Simulation summary

rhombohedral Y₂GeTe₄ (No. 166), element: Te by r²SCAN+D4 => formation energy of a surface Te vacancy 3.62 eV
Cu3Zn2SbO6 (C2/m) by DFT-HSE06 => calculated band gap 1.94 eV
orthorhombic RaCaSiO₄ (No. 62) by an estimate of Ce³⁺'s light (PBEsol ΔSCF and a learned potential's force constants) => predicted Stokes shift ΔS of the Ce³⁺ activator 0.40 eV, estimated bandwidth of each component of the Ce³⁺ emission doublet at room temperature 260 meV
rhombohedral Ca₁₆Bi₁₂Sc₁₅NbS₂₀ (No. 160), (01-15)-oriented surface by r²SCAN+rVV10 => specific surface energy 0.80 J/m2
Hf3Ti2Ta7Au3 (Cmmm) by DFT-PBEsol => calculated density 15.35 g/cm^3, ΔE vs. competing phases 72 meV/atom, D(EF) 1.14 per eV per atom
monoclinic LuAP (LuAlO₃) (No. 11) by TASK => calculated TASK lowest direct band gap minus fundamental band gap 0.08 eV
Ti3O3N2 (Cmcm) by DFT-r2SCAN => formation energy per atom -2.60 eV per atom
PdRhO4 (P2/m), (101) surface by DFT-r2SCAN => electron work function 6.99 eV
monoclinic Cd₂₀PdSe₂₁ (No. 12) by DFT-HSE06 => average volume per atom 23.1 Å³ per atom
orthorhombic lutetium(III) sulfide (Lu₂S₃) (No. 70) by r²SCAN+rVV10 => average volume per atom 23.6 Å³ per atom
Hf2Ta6B6C5 (P-6m2) by DFT-r2SCAN => shear modulus 213 GPa, E 517 GPa
TlTa7Mo2N10 (Pmn21) by r²SCAN+rVV10 => calculated density 13.01 g/cm^3, ΔE vs. competing phases 68 meV/atom, E_coh per atom 7.14 eV per atom, D(EF) 0.07 per eV per atom
trigonal CsCuPd₃Se₄ (No. 156), hydrogen interstitial by r²SCAN+rVV10, against HSE06's band edges => donor level below the CBM 0.67 eV, acceptor ionization energy ΔEA from the valence band edge 0.77 eV, depth of the deepest CTL from the closest band edge 0.67 eV, H⁺ interstitial formation energy at the valence band edge 0.81 eV
CdBeS2 (P41212) by r²SCAN+rVV10 => average volume per atom 19.6 Å³ per atom
cubic Pt₃Be (No. 221) by DFT-r2SCAN => magnetic moment per atom 0.00 μB per atom
rhombohedral BaAg₃ZnTa₃O₁₂ (No. 148) by DFT-r2SCAN => formation energy per atom -2.14 eV per atom
tetragonal Al₈F₂₅ (No. 111) by DFT-r2SCAN => average volume per atom 13.5 Å³ per atom
triclinic Hf₁₀TaNbSi₂₀As₄ (No. 2) by DFT-r2SCAN => shear modulus 97 GPa, E 238 GPa
trigonal SnNF (No. 164) by vdW-DF-cx => formation energy per atom -0.82 eV per atom
TiGe2O6 (Cc) by DFT-r2SCAN => formation energy per atom -2.23 eV per atom
monoclinic ScZrTe₄ (No. 10) by DFT-r2SCAN => average volume per atom 31.7 Å³ per atom
rhombohedral Hf₃Zr₉O₄ (No. 155), helium interstitial by DFT-r2SCAN => total magnetic moment of the cell with one extra He atom relative to the pristine cell 0.00 μ_B
monoclinic Nd₄TeSe₅ (No. 11) by r²SCAN+rVV10 => average volume per atom 27.4 Å³ per atom
orthorhombic Sc₇Pd₃₉BeSn₈Si (No. 44), (110)-oriented surface by DFT-r2SCAN => specific surface energy 1.37 J/m2
AgHg2AlTe4 (I-42m) by DFT-r2SCAN => calculated density 6.57 g/cm^3, ΔE vs. competing phases 3 meV/atom, E_coh per atom 2.37 eV per atom
tetragonal VGa₃ (No. 139), (110)-oriented surface by r²SCAN+rVV10 => electron work function 4.10 eV
monoclinic Al₄HfS₈ (No. 10) by r²SCAN+D4 => shear modulus 22 GPa, E 55 GPa
CsInS2 (C2/c), (110) surface by DFT-r2SCAN => specific surface energy 0.35 J/m2
monoclinic RuOsTe₄ (No. 14) by r²SCAN+rVV10 => shear modulus 94 GPa, E 228 GPa
AlTaO4 (I41md) by DFT-HSE06 => calculated band gap 4.35 eV
orthorhombic Ag₂UW₂O₁₀ (No. 62), (001)-oriented surface by DFT-r2SCAN => anion-site hydrogen adsorption energy ΔE_ads -0.46 eV
rhombohedral perovskite LaCuO₃ by r²SCAN+U => shear modulus 70 GPa, E 186 GPa